Calculated properties

HSE predicts that BiCs$_2$Sb (P2$_1$/c, #14) has a calculated band gap of 0.85 eV.
r²SCAN predicts that TaHf$_4$N$_5$ (I4/m, #87) has a calculated band gap of 0.00 eV.
HSE predicts that WMoSe3S (P3m1) has a calculated band gap of 1.21 eV.
Measurements on SnSe (Pnma) find a band gap of 0.9 eV (orthorhombic GeS type). r²SCAN+rVV10 gives α-SnSe a calculated band gap of 0.87 eV.